Simulation summary

[r²SCAN with the gap of HSE06, with independent particles] Be2AlPSe2 in Cmc2_1: highest principal refractive index n_max (450 nm) = 2.73
[DFT (PBEsol)] tantalum oxide TaO in Pm-3m: mean atomic volume = 12.3 Å^3/atom; vs measured: TaO (Fm-3m): volume = 10.81 Å³/atom (diffraction)
[r²SCAN+rVV10] PtHgSb in F-43m: a-axis plasma frequency = 6.23 eV, b-axis plasma frequency = 6.23 eV, c-axis plasma frequency = 6.23 eV, highest Drude plasma frequency along any direction = 6.23 eV
[DFT (r2SCAN)] antiperovskite Ca3SnO in Pm-3m: shear modulus G = 52 GPa, Young's modulus (Y) = 121 GPa
[isotropic Eliashberg theory in r²SCAN] Ti3ON in Imm2, spin-orbit: if heavy: isotropic Eliashberg Tc = 6.1 K
[r²SCAN+U] Na8Cu4Ti3SnO16 in P-1: shear modulus G = 66 GPa, Young's modulus (Y) = 166 GPa
[r²SCAN+rVV10] Tl-Pb-Bi compound Tl2PbBi2 in I4mm: a-axis plasma frequency = 7.15 eV, b-axis plasma frequency = 7.15 eV, c-axis plasma frequency = 5.26 eV, highest Drude plasma frequency along any direction = 7.15 eV
[DFT (PBEsol)] Ta-Nb compound Ta13Nb2 in P4_2/mnm, (001) surface plane: surface formation energy = 2.73 J/m^2
[hybrid DFT (HSE06)] PtN2 in Pa-3: magnetic moment per atom = 0.00 μB per atom
[DFT (r2SCAN)] Tl4BaS7 in Pmn21: shear modulus G = 6 GPa, Young's modulus (Y) = 17 GPa
[Boltzmann equation in r²SCAN] La3Sc5O12 in Ia-3d: proportion of κL due to wave-like phonon tunnelling at 300 K (Boltzmann equation, r2SCAN) = 23.15 %, max-to-min anisotropy ratio of the phonon thermal conductivity at 300 K from r²SCAN BTE calculations = 1.00, κ_lat along the lowest-conductivity axis (T = 300 K, r²SCAN) = 3.80 W m⁻¹ K⁻¹, ⟨Γ/ω⟩ (phonon BTE, r2SCAN, 300 K) = 2.40 %, r2SCAN BTE lattice thermal conductivity at 300 K, averaged over x, y and z = 3.78 W m⁻¹ K⁻¹
[phonons at Γ and the response to a field (r²SCAN)] wurtzite GaAs in P6_3mc, temperature: 300, bands: hse06, carriers: electrons, doping: 18: static dielectric constant εs (AMSET input) = 12.9, polar phonon effective energy ħω_eff = 36 meV
[r²SCAN+rVV10] (C2H6)(CH4)(HCl)2(PCl2F) in P-1: shear modulus G = 2 GPa, Young's modulus (Y) = 6 GPa
[r²SCAN+DMFT at 600 K with no U on the anions and a fixed double counting] calcium iron gallium arsenide Ca3Fe5GaAs6 in P1, double counting: fixed, bands: r2scan, kelvin: 600, wavelength: 5000 (remark: as a metal, which may be false): PM-phase bandgap Eg in the DMFT calculation of optical spectra = 0.0 eV, R(5000 nm) from DMFT = 77 %, α(5000 nm) from DMFT = 19.2 per μm, DMFT optical conductivity integrated up to 0.5 eV, normalized to the band-structure value = 83 %, flat-surface solar absorptivity calculated by DMFT = 53 %, T_vis of a 10 nm metal film from DMFT = 39 %
[PBEsol, at 300 K with vibrations] lithium beryllium oxide Li6BeO4 in P6_3mc: vibrationally corrected PBEsol equilibrium volume at 300 K = 7.85 Å^3/atom
[DFT (r2SCAN)] ordered Ga0.2Al0.8As in R3m: mean atomic volume = 22.9 Å^3/atom
[r²SCAN+rVV10] Ba-Ag compound Ba2Ag7 in Cmcm: magnetic moment per atom = 0.00 μB per atom
[DFT (r2SCAN)] Ti-Os-Ir compound TiOsIr2 in P4/mmm: magnetic moment per atom = 0.00 μB per atom
[DFT (r2SCAN)] cerium manganese oxide CeMnO3 in Pnma, (121) surface plane: surface formation energy = 1.05 J/m^2
[DFT (r2SCAN)] ZnZr6S4 in Cmcm: formation energy per atom = -1.33 eV/atom
[DFT (r2SCAN)] GeSi8As7 in P2/m: mean atomic volume = 24.4 Å^3/atom
[r²SCAN+rVV10] silver cadmium gallium telluride Ag3Cd3Ga11Te20 in R3: mean atomic volume = 30.5 Å^3/atom
[ensemble Monte Carlo (on r²SCAN's valleys corrected by HSE06)] Mg2In4Se3S5 in R3m, bands: hse06, direction: fastest, kelvin: 300, field: 100, length: 50: maximum electron drift velocity = 1.29 10⁷ cm/s, electric field to reach 90% of the maximum electron drift velocity = 110 kV/cm, electron drift velocity at 100 kV/cm = 1.11 10⁷ cm/s, average electron energy at 100 kV/cm = 0.112 eV, electron ⟨v⟩ over the first 50 nm travelled at F = 100 kV/cm = 1.03 10⁷ cm/s, MC-simulated electron mobility μn along the applied field = 160 cm²/Vs
[r²SCAN+rVV10] LiMoO3 in R3c: mean atomic volume = 10.1 Å^3/atom
[DFT (r2SCAN)] Li-Mg-Cd-Ga compound LiMg4Cd2Ga in I4/mcm, (112) surface plane: workfunction = 3.55 eV
[DFT (r2SCAN)] cesium lithium copper selenide Cs2LiCu5Se6 in Pmn2_1: shear modulus G = 16 GPa, Young's modulus (Y) = 44 GPa
[a calculation of effective masses (r²SCAN on HSE06's structure, without spin-orbit coupling)] thortveitite-type In2Ge2O7 in C2/m: energy separation between the highest and second-highest valence bands at the VBM k-point = 0.39 eV
[DFT (r2SCAN)] V2W2O11 in P-1: magnetic moment per atom = 0.00 μB per atom
[DFT (r2SCAN)] Rb7BaHfNb7O24 in R3m: magnetic moment per atom = 0.00 μB per atom
[Boltzmann equation in r²SCAN+rVV10] alpha-BeSO4, temperature: 300: average lattice thermal conductivity at 300 K (r2SCAN+rVV10) = 19.3 W m⁻¹ K⁻¹, smallest principal value of the lattice thermal conductivity tensor at 300 K from the Boltzmann transport equation with r²SCAN = 17.62 W m⁻¹ K⁻¹, max-to-min anisotropy ratio of the phonon thermal conductivity at 300 K from r²SCAN BTE calculations = 1.14, ⟨Γ/ω⟩ (phonon BTE, r2SCAN, 300 K) = 1.01 %, proportion of κL due to wave-like phonon tunnelling at 300 K (Boltzmann equation, r2SCAN) = 0.70 %
[hybrid DFT (HSE06)] CdIn4P4Se in R3m: calculated electronic band gap = 1.25 eV
[Boltzmann equation in r²SCAN] wurtzite BeS, temperature: 300: average lattice thermal conductivity at 300 K (r2SCAN) = 119.3 W m⁻¹ K⁻¹, smallest principal value of the lattice thermal conductivity tensor at 300 K from the Boltzmann transport equation with r²SCAN = 115.94 W m⁻¹ K⁻¹, max-to-min anisotropy ratio of the phonon thermal conductivity at 300 K from r²SCAN BTE calculations = 1.04, ⟨Γ/ω⟩ (phonon BTE, r2SCAN, 300 K) = 0.32 %, proportion of κL due to wave-like phonon tunnelling at 300 K (Boltzmann equation, r2SCAN) = 0.03 %